Simulation summary

[Tersoff (force field)] 24R-carborundum [R3m, no. 160], +0.5% biaxial strain in the (0001) plane: E_strained − E_unstrained = 0.948 meV atom⁻¹, average in-plane normal stress (+ tensile, − compressive) = 2.909 GPa
[PBE+D3(BJ)] tetragonal germanium disulphide [P42/nmc, no. 137]: ρ = 3.464 g cm⁻³, average distance from each atom to its closest neighbor = 2.248 Å, cell parameter a = 3.483 Å, c = 10.81 Å, min. NN distance for Ge = 2.248 Å; vs lab value: a = 3.469, c = 10.975 Å (powder, Rietveld refinement); GeS2 (orthorhombic, Fdd2): density 2.94 g/cm³ (287 K)
[DFT-r2SCAN] rhombohedral manganese monoselenide [R-3m, no. 166]: largest on-site spin moment = 4.300 Bohr magnetons
[DFT-PBEsol] wurtzite zinc monoxide [P63mc, no. 186], on the lattice of MgO: calculated Eg^dir = 0.776 eV; vs lab value: unstrained ZnO (P63mc): band gap 3.2 eV (300 K)